r²SCAN+U predicts that Sr6Co3ScO12 (P1) has a modulus of rigidity (G) of 67.4 GPa, a Young's modulus E of 173 GPa, a Poisson's ratio of 0.28, a mass density of 5.52 g/cm3, a bulk modulus (K) of 130 GPa and an A^U of 0.51. r²SCAN gives ZrTe₃O₈ (Ia3̄, cubic) a mass density of 5.41 g/cm3. r²SCAN gives Ir-193 Mossbauer data on CrRu₃Ir₁₂ (P4/mmm, tetragonal) a mean IS (vs. metallic Ir) of 0.47 mm/s. r²SCAN+rVV10 predicts that RbAgIBr6 (Imm2) has a valence-band density-of-states effective mass of 6.3 m_e, an effective density of states in the valence band at 300 K of 4e+20 cm⁻³ and a spacing between the uppermost valence band and the next one of like spin of 0.39 eV. r²SCAN predicts that BaSr2Al5 (P63/mmc) has an atomic volume of 27.2 Å3/atom. r²SCAN gives Sn-119 Mossbauer data on Zr₆AlSn (P4/mmm, tetragonal) a Sn isomer shift δ (vs. CaSnO₃ or SnO₂) of 1.49 mm/s, a Sn Mössbauer ΔE_Q of 0.10 mm/s, a principal component of the electric field gradient at the tin site of -1.21 ×10²¹ V/m² and a η_Q(Sn) of 0.00. r²SCAN gives ThNp₃S₄ (Cmmm, orthorhombic) a D(E_F) with spin-orbit interaction of 0.48 per eV per atom. r²SCAN gives ScAu2Zn2Ga2 (R-3m) an unscreened Drude plasma energy of 5.05 eV, a minimum unscreened plasma energy over polarizations of 4.91 eV, a lowest plasmon energy of 13.80 eV, a plasmonic quality factor −ε_1/ε_2 at 633 nm of 0.27, an α_s (opaque sample) of 41 % and a visible light transmission (VLT) through a 10 nm film of 28 %. r²SCAN predicts that Ti₃Mn₃SiAs₂ (P6̄2m, hexagonal) has an average Ti Bader charge of 1.29 e, an average Mn Bader charge of 0.23 e, an average Si Bader charge of -1.27 e and an average As Bader charge of -1.65 e. r²SCAN gives Sc₄Cu₂Ga₅ (P2/m, monoclinic) a principal component of the electric field gradient at the copper site of 5.38 ×10²¹ V/m², a η_Q(Cu) of 0.63, an absolute value of eQV_zz/h at the copper nucleus of 28.6 MHz and a highest-frequency Cu NQR line of 15.2 MHz. r²SCAN predicts that Ir-193 Mossbauer data on Y₅Ir₄Au (P4/mmm, tetragonal) has a mean IS (vs. metallic Ir) of 1.46 mm/s. r²SCAN gives Zr4IrZn3 (Pmmm) a plasma energy ħω_p of 3.16 eV, a root-mean-square Fermi velocity of 3.59 ×10⁵ m/s, a figure of merit ρ_0λ of 18.9 ×10⁻¹⁶ Ω m², an ω_p,min of 2.72 eV, a largest intraband plasma frequency of 3.87 eV and a ρ_0λ along the best axis of 13.6 ×10⁻¹⁶ Ω m². r²SCAN gives Zn₂O(SO₄) (C2/m, monoclinic) an occupation n_3d per Zn atom of 9.9, a band center ε_3d − E_VBM of occupied Zn states of -4.24 eV, an occupation n_3p per S atom of 1.2, a band center ε_3p − E_VBM of occupied S states of -6.72 eV, an occupation n_2p per O atom of 5.1 and a band center ε_2p − E_VBM of occupied O states of -3.29 eV. r²SCAN gives LiCaHg (Cmcm, orthorhombic) an atomic volume of 24.7 Å3/atom. r²SCAN gives VPd₂Au₅ (Pbam, orthorhombic) a N_3d(E_F) of V in states/(eV·V atom) of 0.89, a N_4d(E_F) of Pd in states/(eV·Pd atom) of 0.21 and a N_5d(E_F) of Au in states/(eV·Au atom) of 0.081. r²SCAN+rVV10 gives Rb₂Ca₃Br₈ (C2/m, monoclinic) a VB1–VB2 splitting of 0.00 eV. r²SCAN predicts that Hf₃MnIr₂ (Cmmm, orthorhombic) has an average volume of hafnium atoms by Bader partitioning of 12.8 Å³, an average volume of manganese atoms by Bader partitioning of 16.0 Å³ and an average volume of iridium atoms by Bader partitioning of 23.0 Å³. r²SCAN+U gives Gd₂Mo₂O₇ (I4₁/a, tetragonal) a pressure derivative of the band gap of -11.3 meV/GPa, a computed change in band gap per unit volumetric strain of 2.19 eV, a computed direct band gap deformation potential ∂E_g,dir/∂ln V of 1.35 eV, a logarithmic derivative of the magnetic moment with respect to volume of 0.05 and a bulk modulus (K) of 194 GPa. In the lab, Gd2Mo2O7 (Fd-3m) shows a bulk modulus of 151.8 GPa (powder, 295 K, synchrotron XRD in a diamond anvil cell). r²SCAN predicts that Mg₅Sn₄Bi (P4/mmm, tetragonal) has an occupation n_6p per Bi atom of 3.9 and an occupied Bi 6p band centre relative to E_F of -3.25 eV. r²SCAN gives VMoAu (C2/m, monoclinic) an average V Bader charge of 0.68 e, an average Mo Bader charge of -0.24 e and an average Au Bader charge of -0.43 e. r²SCAN+rVV10 predicts that Ba2SrMgO (P4/mmm) has an atomic volume of 32.8 Å3/atom. r²SCAN predicts that CaPdIn (P6̄2m, hexagonal) has a perceptual lightness L* of 83, a CIE a* of 5, a b* of 16 and a chroma (C*_ab) of 17. r²SCAN gives Y₅MgZn₆ (Immm, orthorhombic) a ⟨ε_2^inter⟩ (800–2500 nm) of 29. r²SCAN predicts that Ba₂Pd₄In₃Sb (P4̄m2, tetragonal) has a hyperbolic bandwidth of 0.00 eV and a ⟨ε_2^inter⟩ (800–2500 nm) of 36.